Simulation summary

| Compound | Space group | Functional | Volume by a learned potential, on a structure that it relaxed and DFT didn't [Å³ per atom] | Formation energy by a learned potential, on a structure that it relaxed and DFT didn't [eV per atom] | Energy above rivals by a learned potential, on a structure that it relaxed and DFT didn't [meV per atom] | measured |
|---|---|---|---|---|---|---|
| Ba₂Sc₃Ge₄ | Pnma | a learned potential, on a structure that the potential relaxed and DFT didn't | 24.97 | -0.712 | 82 | - |
| Zr₃Al₂Ge₃S | Pmmn | a learned potential, on a structure that the potential relaxed and DFT didn't | 18.03 | -0.770 | 100 | - |
| Ti₄MnCu₄In₂ | I4mm | a learned potential, on a structure that the potential relaxed and DFT didn't | 15.32 | -0.095 | 88 | - |
| Ca₁₂Pd₁₂Cu₁₂Zn₈Ga | Pm3̄m | a learned potential, on a structure that the potential relaxed and DFT didn't | 18.07 | -0.421 | 66 | - |
| KSr₄P₂OI | I4/mcm | a learned potential, on a structure that the potential relaxed and DFT didn't | 29.39 | -1.612 | 150 | - |
| GdBi₁₁TeS₅O₃₀ | P1 | a learned potential, on a structure that the potential relaxed and DFT didn't | 14.27 | -1.402 | 123 | - |
| Ni₁₂Ge₈BAs₃ | Pm | a learned potential, on a structure that the potential relaxed and DFT didn't | 12.96 | -0.263 | 70 | - |
| Zr3Al2Si | Cmcm | a learned potential, on a structure that the potential relaxed and DFT didn't | 18.91 | -0.667 | 27 | - |
| Cs3Zn2Sb2 | R-3m | a learned potential, on a structure that the potential relaxed and DFT didn't | 42.27 | -0.397 | 78 | - |
| Ag₂₀Bi₂RhHfF₃₂ | I4̄2m | a learned potential, on a structure that the potential relaxed and DFT didn't | 14.32 | -1.482 | 63 | - |
| Cd2As2O7 | Fd-3m | a learned potential, on a structure that the potential relaxed and DFT didn't | 10.38 | -1.432 | 113 | Cd2As2O7 (C2/m): volume 13.55 Å³/atom (293 K, diffraction) |
| Ag₂MnSbO₆ | R3 | a learned potential, on a structure that the potential relaxed and DFT didn't | 12.08 | -1.094 | 98 | - |
| KCu₂PS₄ | P3₂21 | a learned potential, on a structure that the potential relaxed and DFT didn't | 19.74 | -0.646 | 14 | - |
| monocalcium silicate | Pnma | a learned potential, on a structure that the potential relaxed and DFT didn't | 12.77 | -3.269 | 149 | CaSiO3 (P-1): volume 13.26 Å³/atom (diffraction); CaSiO3 (triclinic, P-1): formation enthalpy -1635 kJ/mol, or -3.389 eV/atom |
| Lu₃Zr₂Pt₃ | P6₃/mcm | a learned potential, on a structure that the potential relaxed and DFT didn't | 20.68 | -0.994 | 27 | - |
| Li31GdPO8Cl15 | Cm | a learned potential, on a structure that the potential relaxed and DFT didn't | 13.64 | -2.042 | 62 | - |
| TlMgHgNbO6 | R3 | a learned potential, on a structure that the potential relaxed and DFT didn't | 11.98 | -1.896 | 64 | - |
| PbHf₂₄Si₇O₆₄ | P4̄2m | a learned potential, on a structure that the potential relaxed and DFT didn't | 10.58 | -3.617 | 58 | - |
| BaLaSc₄Au₆Ge₆ | P3 | a learned potential, on a structure that the potential relaxed and DFT didn't | 20.25 | -0.660 | 115 | - |
| Mg₂WN₃ | C2/c | a learned potential, on a structure that the potential relaxed and DFT didn't | 9.80 | -0.770 | 176 | - |
| RhPdAgIn2 | Cmmm | a learned potential, on a structure that the potential relaxed and DFT didn't | 16.65 | -0.403 | 67 | - |
| GdBi₁₁TiS₅O₃₀ | P1 | a learned potential, on a structure that the potential relaxed and DFT didn't | 14.10 | -1.548 | 86 | - |
| Zr₆AgPb | P6̄m2 | a learned potential, on a structure that the potential relaxed and DFT didn't | 21.72 | -0.085 | 79 | - |
| FeNi3Pt2 | C2/m | a learned potential, on a structure that the potential relaxed and DFT didn't | 12.55 | -0.134 | 62 | - |
| SrBi8O13 | P1 | a learned potential, on a structure that the potential relaxed and DFT didn't | 17.91 | -1.336 | 50 | - |